First-principles data

With DFT-r2SCAN, we obtain for Tc$_{2}$Re$_{2}$ZrHf (space group #160) a crystallographic density D$_{x}$ of 13.61 g cm⁻³, a decomposition energy (negative if stable) of 38 meV atom⁻¹, an E$_{coh}$ of 6.98 eV per atom and an electronic density of states at the Fermi level N(E$_{F}$) of 1.07 per eV per atom.

With DFT-r2SCAN, we obtain for TlPt$_{3}$Cs (space group #164) a net magnetization of 0.0 μB/atom.

Calculations on SnPbF$_{8}$ (space group #65) with DFT-r2SCAN yield a formation energy per atom of -2.3 eV per atom.

Calculations on TiInCl$_{3}$ (space group #62) with r2SCAN+rVV10 yield a computed electronic band gap of 0.8 eV.

Calculations on PtAgO$_{3}$ (space group #227) with DFT-r2SCAN yield a maximum local moment m$_{max}$ of 0.20 Bohr magnetons, a saturation magnetic polarisation J$_{s}$ of 0.18 T, a Fermi-level spin polarization magnitude of 96 % and an energy gain of the FM state over the most stable alternative spin configuration of 12 meV per magnetic atom.

Calculations on BiZnRb (space group #194) with DFT-r2SCAN yield a crystallographic density D$_{x}$ of 5.51 g cm⁻³, a decomposition energy (negative if stable) of -49 meV atom⁻¹, an E$_{coh}$ of 1.88 eV per atom and an electronic density of states at the Fermi level N(E$_{F}$) of 0.017 per eV per atom.

Calculations on VCuCs$_{2}$S$_{4}$ (space group #15) with r2SCAN+rVV10 yield a volume per atom of 28 Å3/atom.

With DFT-r2SCAN, we obtain for BaSi (space group #63) a volume per atom of 32 Å3/atom. In experiments on it, the volume is 30.97 Å³/atom (diffraction).

Calculations on HfScCsO$_{4}$ (space group #2) with DFT-HSE06 yield a computed direct gap E$_{g}$^dir of 5.54 eV.

With DFT-r2SCAN, we obtain for Al$_{2}$SrO$_{4}$ (space group #40) a computed direct gap E$_{g}$^dir of 4.52 eV. Measurements on Al2SrO4 (P21) find an optical gap of 6.5 eV (onset of fundamental absorption in VUV spectra).

With r2SCAN+rVV10, we obtain for HfCu$_{2}$K$_{2}$S$_{4}$ (space group #21) a crystallographic density D$_{x}$ of 4.21 g cm⁻³, a decomposition energy (negative if stable) of 49 meV atom⁻¹ and an E$_{coh}$ of 4.46 eV per atom.

Calculations on InNi$_{2}$Sc$_{2}$ (space group #127) with DFT-r2SCAN yield a shear modulus of 46 GPa and a Young's modulus of elasticity of 121 GPa.

Calculations on Ta5VS4 (space group Aem2) (no spin) with r2SCAN+rVV10 yield a volume per atom of 18 Å3/atom.

Calculations on zircon-type YbAsO$_{4}$ with DFT-r2SCAN yield a computed electronic band gap of 0.9 eV.

With r2SCAN+D4, we obtain for SiCNBr$_{3}$ (space group #160) a net magnetization of 0.0 μB/atom.

With r2SCAN+rVV10, we obtain for Ag3SbTe3 (space group Cc) a volume per atom of 28 Å3/atom.

Calculations on ordered K$_{0.5}$Na$_{0.5}$Po (space group #194) with r2SCAN+rVV10 yield a net magnetization of 0.0 μB/atom.

With DFT-r2SCAN, we obtain for KSrTaO4 (space group Cmcm) a net magnetization of 0.0 μB/atom.

Calculations on Co$_{2}$Ba$_{2}$O$_{5}$ (space group #2) with r2SCAN+U yield a maximum local moment m$_{max}$ of 2.86 Bohr magnetons, a saturation magnetic polarisation J$_{s}$ of 0.04 T and an energy gain of the FM state over the most stable alternative spin configuration of -130 meV per magnetic atom.

With DFT-r2SCAN, we obtain for ZnIr$_{6}$MoW$_{2}$ (space group #6) (spin-unpolarized) a formation energy per atom of -0.2 eV per atom.

Calculations on PbBiO2Cl (space group Cmmm) with r2SCAN+rVV10 yield a computed direct gap E$_{g}$^dir of 2.49 eV. Experiment gives PbBiO2Cl (alloy, I4/mmm) a band gap of 2.55 eV (optical absorption edge).

With r2SCAN linear response, mean field, we obtain for NiRbF$_{4}$ (space group #123) a mean-field Néel temperature T_N from linear-response theory of 117 K.

Calculations on TiCrMn$_{2}$S$_{6}$ (space group #5) with DFT-r2SCAN yield a maximum local moment m$_{max}$ of 4.10 Bohr magnetons, a saturation magnetic polarisation J$_{s}$ of 0.00 T and an energy gain of the FM state over the most stable alternative spin configuration of -64 meV per magnetic atom.

Calculations on Zr2Ti3MoCu2 (space group P4mm) with r2SCAN+rVV10 yield a decomposition energy (negative if stable) of 23 meV atom⁻¹.